{"formula": "MgHg2Zn2Se5", "sg": "Imm2", "xc": "HSE06", "volume [Å³ per atom]": 26.2}
{"formula": "BaHBrCl", "sg": "Pm", "case": "at 2 GPa", "xc": "optB88-vdW", "volume [Å³ per atom]": 26.0}
{"formula": "Mg3Cd3Se5Te", "sg": "P3m1, no. 156", "case": "-0.8% uniaxial strain along [0001]", "xc": "vdW-DF2", "volume [Å³ per atom]": 31.0}
{"formula": "In4GaAs3Sb2", "sg": "R3m, no. 160", "case": "+1% biaxial strain in the (11-20) plane", "xc": "SOGGA", "volume [Å³ per atom]": 29.7}
{"formula": "TaW3Mo3Al", "sg": "R3", "xc": "vdW-DF2", "volume [Å³ per atom]": 17.1}
{"formula": "ordered Cd0.25Zn0.75Se", "sg": "P-4m2, no. 115", "case": "+0.75% biaxial strain in the (110) plane", "xc": "MS-PBEl", "volume [Å³ per atom]": 24.9}
{"formula": "Ge7Si", "sg": "Cm", "xc": "LDA", "volume [Å³ per atom]": 21.9}
{"formula": "NbRu2Cu", "sg": "P4/mmm, no. 123", "xc": "HSE06", "volume [Å³ per atom]": 13.8}
{"formula": "Mg2SiO4 (magnesium orthosilicate)", "sg": "P-3m1, no. 164", "case": "+1.2% uniaxial strain along [11-20]", "xc": "rigid-ion Morse (force field)", "volume [Å³ per atom]": 10.8, "observed": "unstrained Mg2SiO4 (Pnma): volume = 10.34 Å³/atom (diffraction)"}
{"formula": "In4PN2Sb", "sg": "P-4m2, no. 115", "xc": "r2SCAN", "volume [Å³ per atom]": 22.0}
{"formula": "ε-NiIn", "sg": "P6/mmm, no. 191", "xc": "PET-OMat-S (machine-learned potential)", "volume [Å³ per atom]": 17.5}
{"formula": "BeTe (beryllium telluride)", "sg": "P42/mnm, no. 136", "xc": "MS1", "volume [Å³ per atom]": 23.7}